compound & symmetry & case & theory & volume [Å³/atom] & expt. \\
\hline
2H delafossite AuAlO2 & - & - & HSE06+D3 & 10.8 & - \\
Ti2VC2 & Cm & - & r²SCAN & 11.5 & - \\
BeIn2O4 & Fd-3m & - & PBE & 11.5 & - \\
Re5Os3Pd4 & R3m & without spin polarization & r²SCAN & 14.5 & - \\
BiTaO4 & Cmc21 & - & r²SCANh & 13.8 & BiTaO4 (Pnna): volume = 13.72 Å³/atom (diffraction) \\
Ag6Mg3F10 & Cmmm & - & r²SCAN & 13.5 & - \\
SrCaS2 & P63mc & - & r²SCAN+rVV10 & 25.1 & - \\
Na2Au & Pnma & - & r²SCAN & 26.4 & Na2Au (I4/mcm): volume = 25.31 Å³/atom (diffraction) \\
Pb2Bi2O4Te & I4/mmm & - & r²SCAN & 20.7 & - \\
LaPdAl & Pnma & - & r²SCAN & 22.0 & - \\
TlAgMn2Te4 & I-4 & - & r²SCAN+rVV10 & 32.5 & - \\
LiRhF4 & C2/m & - & r²SCAN+rVV10 & 10.9 & - \\